## trigonal ordered Ga₀.₅Al₀.₅As in P3m1
DFT (PBEsol) results
lowest optical phonon at the zone centre (negative if imaginary): 61.60 cm⁻¹

## 2H-AuAlO₂
DFT (PBE) results
remark: without LO-TO splitting
highest zone-center phonon: 751 cm-1

## TaNbCo4 in F-43m, -1% uniaxial strain along [001]
DFT (PBEsol) results
density: 11.54 g/cm³
mean distance to the nearest neighbour: 2.473 Å
shortest distance from Nb to its first shell of neighbours: 2.737 Å
longest distance from Nb to its first shell of neighbours: 2.877 Å
mean transverse strain: 0.321 %

## tetragonal ordered Ga₀.₇₅Al₀.₂₅As in P4̄m2
GW (G0W0@PBE) results
computed smallest direct gap: 1.216 eV
lab value: Ga0.75Al0.25As (alloy, F-43m): band gap = 1.81 eV (film, 300 K, direct, reflectivity)

## monoclinic ScSb₃Se₃Te₃ in Cm
PBE+D3(BJ) results
formation energy: -0.42 eV/atom

## tetragonal SrPbTi₂O₆ in I4̄2m, +2.25% (110) biaxial strain
DFT (PBE) results
lattice constant a: 5.608 Å
lattice constant c: 8.105 Å
density: 6.343 g/cm³
mean distance to the nearest neighbour: 2.128 Å
shortest distance from Ti to its first shell of neighbours: 1.953 Å
longest distance from Ti to its first shell of neighbours: 2.035 Å

## hexagonal MoReS₂Se₂ in P6̄m2, -0.5% (0001) biaxial strain
r2SCAN+D3(BJ) results
density of states within about 0.2 eV of the Fermi level: 0.441 states/eV per atom
energy relative to the unstrained cell: 0.505 meV/atom
mean in-plane stress, positive in tension: -0.827 GPa

## NaCuB2Te4 in I422
DFT (PBEsol) results
remark: doubtful
density of states within about 0.2 eV of the Fermi level: 0.127 states/eV per atom

## rhombohedral CoB₂GeO₆ in R3̄
DFT (r2SCAN) results
largest spin moment on one atom: 2.730 μB

## trigonal ZrTa₅C₆ in P3̄m1, -2% (0001) biaxial strain
DFT (r2SCAN) results
volume: 11.1 Å³/atom

## orthorhombic CrNbO₄ in Cmmm
DFT (PBEsol) results
density of states within about 0.2 eV of the Fermi level: 0.195 states/eV per atom
spin polarisation near the Fermi level: 83.36 %
largest spin moment on one atom: 2.677 μB

## trigonal ordered In₀.₅Al₀.₅P₀.₅As₀.₅ in P3m1
DFT (PBE) results
lowest optical phonon at the zone centre (negative if imaginary): 68.88 cm⁻¹

## hexagonal Ag₄CuAl₅ in P6̄m2, +2.25% shear, axes [112̄0] and [0001]
DFT (PBEsol) results
density of states within about 0.2 eV of the Fermi level: 0.261 states/eV per atom
energy relative to the unstrained cell: 1.048 meV/atom
shear stress: 0.927 GPa

## trigonal La₂Au₂GeIn in P3m1
PET-MAD-S 1.6 (machine-learned potential) results
formation energy: -0.85 eV/atom

## monoclinic ZrGeSi₂O₈ in C2, -4.5% (100) biaxial strain
PW91 results
computed band gap: 4.42 eV

## trigonal ordered Cd₀.₅Hg₀.₅S₀.₅Te₀.₅ in P3m1, +2% (0001) biaxial strain
Stillinger-Weber (force field) results
energy relative to the unstrained cell: 6.670 meV/atom
mean in-plane stress, positive in tension: 1.835 GPa

## BaHg2Si2Se7 in Pc, +3% biaxial strain in the (001) plane, other dimensions held
DFT (PBEsol) results
energy relative to the unstrained cell: 4.949 meV/atom
mean in-plane stress, positive in tension: 0.961 GPa

## trigonal ordered NbS₁.₅Se₀.₅ in P3m1, +2% (0001) biaxial strain
GFN1-xTB (tight binding) results
volume: 17.1 Å³/atom

## wurtzite GaN in P63mc, +2% biaxial strain in the (0001) plane
PET-MAD-S 1.6 (machine-learned potential) results
remark: without LO-TO splitting
highest zone-center phonon: 667 cm-1
lab value: unstrained GaN (P63mc): highest zone-centre phonon = 692 cm⁻¹ (300 K, inelastic x-ray scattering)

## rhombohedral HfSi₄CGe₄ in R3m
MACE-MPA-0 (machine-learned potential) results
volume: 19.2 Å³/atom

## hexagonal Mo₃ReS₈ in P6̄m2
PET-MAD-S 1.6 (machine-learned potential) results
remark: doubtful: it includes the strain energy of another functional's geometry
formation energy: -0.84 eV/atom

## hexagonal InAlSe₃ in P6₃/mmc
DFT-LDA results
lattice constant a: 4.129 Å
lattice constant c: 15.94 Å
density: 5.344 g/cm³
mean distance to the nearest neighbour: 2.535 Å

## orthorhombic ordered In₀.₂Ga₀.₂Al₀.₆P in Imm2
PET-MAD-S 1.6 (machine-learned potential) results
remark: without LO-TO splitting
highest zone-center phonon: 467 cm-1

## orthorhombic Na₂In₃Sn₂Pb in Pmmm
DFT (PBEsol) results
remark: doubtful: the cell isn't fully relaxed
volume: 26.3 Å³/atom